DFT results

formula, space group, system, theory, remark, result, expt.
A15 AlNb3, -, "Al-site Ag, sublattice concentration 1/8", GGA-PBEsol, -, mean density of states in a window of roughly ±0.4 eV centred on EF 1.214 states/eV per atom, -
alpha-B, #166, "substitutional Pt dopant (7-fold site), sublattice concentration 1/48", DFT-LDA, doubtful: it includes the strain energy of another functional's geometry, energy of substitution 2.96 eV, -
AuRbSe, #63, "Au-site Pb, sublattice concentration 1/8", HSE06 hybrid DFT, -, calculated widest gap in the density of states around EF 1.123 eV; calculated electronic gap between occupied and empty levels 0.950 eV; net spin magnetisation per cell 1 μ_B; maximum spin magnetic moment on a single atom 0.240 μ_B, -
CuPdBaSb2, #129, "neutral Cu-on-Sb antisite (5-fold site), 30 atoms per supercell, pure elements as reference", N12, doubtful: it includes the strain energy of another functional's geometry, defect formation energy 2.26 eV, -
wolframite-type WMgO4, #13, -, HSE06 hybrid DFT, -, lattice parameter a 4.691 Å; b lattice parameter 5.685 Å; lattice parameter c 4.918 Å; lattice parameter β (conventional cell) 90.67 °, "a = 4.688 Å (single crystal, 293 K, single-crystal X-ray diffraction, on the paper's own axes)"
W2MoS4Te2, Cm, "sheet, 1 layer", SG4, -, harmonic average of the effective mass of holes over crystal directions 5.888 m₀, -
(0 1 0)-oriented WTi surface, #67, film 4.5 angstroms in thickness, r2SCAN meta-GGA, -, work function 4.69 eV, -
VPt, P4/mmm, "(110) surface, 13.2 Å film", MACE-MPA-0 (machine-learned potential), -, surface energy per unit area 2.45 J/m^2, -
Ta2Hf2Mo3ZrC4N4, #12, -, r2SCAN meta-GGA, -, volume 11.2 Å^3/atom, -
ordered RuPdSb0.5As0.5, #115, -, r2SCAN meta-GGA, -, transverse elastic wave velocity in the polycrystal 2.394 km/s; θD^el 310.7 K, -
half-Heusler MgCuSb, F-43m, "neutral Cu interstitial, 24-atom cell", r2SCAN meta-GGA, -, mean density of states in a window of roughly ±0.4 eV centred on EF 0.154 states/eV per atom, -
Zr2Ni2Au, P4/mbm, "W substituting for Zr, 1 in 12", r2SCAN+SOC, doubtful: it includes the strain energy of another functional's geometry, energy of substitution 2.19 eV, -
(0 1 0)-oriented InZnGeAs3 surface, #8, film 8.2 angstroms in thickness, HSE06 hybrid DFT, -, CBM depth below vacuum 4.24 eV, -
TaIrCo4, F-43m, -, HSE06 hybrid DFT, -, maximum spin magnetic moment on a single atom 2.163 μ_B, -
NiC4N2H8O4, #12, "2D sheet, layer count 1", PBEsol+DMFT, -, largest lasting magnetic moment of any d shell in the paramagnetic regime 1.853 μ_B; largest instantaneous d-shell moment m_inst 1.894 μ_B, -
Mg2HfTi3O10, Cm, "V substituting for Ti (site 3 of 3), 16.7% V", N12-SX, -, calculated widest gap in the density of states around EF 3.432 eV; calculated electronic gap between occupied and empty levels 3.432 eV; net spin magnetisation per cell 1 μ_B; maximum spin magnetic moment on a single atom 0.937 μ_B, -
Ti2Co2Al, P4/mbm, "(100) surface, 6.8 Å film", r2SCAN meta-GGA, -, work function 3.88 eV, -
CuZr5Sb3, #193, -, HSE06 hybrid DFT, -, mean density of states in a window of roughly ±0.4 eV centred on EF 0.453 states/eV per atom, -
ZrSnO3, #148, "neutral missing Sn atom, simulation box of 40 atoms", CAM-B3LYP, -, calculated widest gap in the density of states around EF 3.623 eV, -
Sn2GaSb, #122, "Ga-site In, sublattice concentration 1/8", GGA-PBEsol, -, mean density of states in a window of roughly ±0.4 eV centred on EF 0.116 states/eV per atom, -
UBaSi2O8, #63, -, r2SCAN meta-GGA, -, formation energy -3.23 eV atom⁻¹, -
PtTi7C5, #8, closely spaced impurity pair, r2SCAN meta-GGA, -, mean density of states in a window of roughly ±0.4 eV centred on EF 0.499 states/eV per atom; pair association energy (negative favors association) 0.848 eV, -
Nb3TiS8, #164, -, GFN1-xTB (tight binding), doubtful: it relaxed to a cell whose proportions differ from the given one's by over 8%, elastic stiffness c33 163.5 GPa; elastic stiffness c44 16.98 GPa; maximum zone-centre phonon frequency ω_max of the modelled cell 356.8 cm-1; excess enthalpy over a mechanical mixture of P-3m1 TiS2 and P-3m1 NbS2 17.53 meV/atom; Poisson's ratio from the Hill-averaged bulk and shear moduli 0.293, -
VMo3S3Te5, #1, -, r2SCAN+rVV10, -, mean density of states in a window of roughly ±0.4 eV centred on EF 0.311 states/eV per atom, -